First-principles data

crystal & space group & system & method & calculated band gap [eV] & experiment \\
\hline
stannic iodide & P-43m & - & r²SCAN+D3(BJ) & 1.28 & SnI4 (Pa-3): optical gap 2.6 eV (film, UV-vis absorption) \\
CuCdS2 & P-4m2 & - & DFT-LDA & 0.00 & - \\
magnesium silicon nitride & R3m & - & GW (G0W0@PBE) & 3.00 & MgSiN2 (Pna21): band gap 5.6 eV (X-ray emission and absorption) \\
Ta2Nb3C5 & Immm & [100] axis strained uniaxially by +1.5% & DFT (PBE) & 0.00 & - \\
antimony oxysulfide & - & isolated sheet, uniaxial strain εyy = +2.4%, y in-plane and ⊥ shortest lattice vector & HSE06 hybrid DFT & 2.78 & - \\
TlNaNiF4 & I4mm & - & PBE+U & 3.61 & - \\
HfTi2TaSi8 & Pm & at 2 GPa & DFT (PBEsol) & 0.00 & - \\
Ga4Sb2AsP & P-42m & - & DFT (PBE) & 0.00 & - \\